DFT results

SevenNet-l3i5 (machine-learned potential) predicts that Al7P4As3 (R3m) has an elastic constant C44 of 31.58 GPa.
r2SCAN predicts that LiAgO (No. 139) has an elastic constant C44 of 14.68 GPa, a Poisson's ratio (Hill average) of 0.344, a longitudinal speed of sound in a polycrystal of 4.417 km/s, a transverse speed of sound in a polycrystal of 2.151 km/s and an elastic Debye temperature of 304.6 K.
PET-MAD-S 1.6 (machine-learned potential) gives PbSiGe₂ (No. 160) an elastic constant C44 of 25.72 GPa.
rigid-ion Morse (force field) gives magnesium metasilicate (No. 161) an elastic constant C44 of 77.34 GPa, a Poisson's ratio (Hill average) of 0.305, a longitudinal speed of sound in a polycrystal of 9.423 km/s, a transverse speed of sound in a polycrystal of 4.991 km/s and an elastic Debye temperature of 801.5 K. In experiments on MgSiO3 (Pnma), the transverse speed of sound is 6.56 km/s (isotropic average of Brillouin elastic constants). In experiments on MgSiO3 (enstatite, Pbca), the Poisson's ratio is 0.22 and the Debye temperature is 731 K (from elastic constants, from room-temperature mean sound velocity). In experiments on MgSiO3 (perovskite, Pnma), the longitudinal speed of sound is 11.04 km/s (298 K, Brillouin scattering).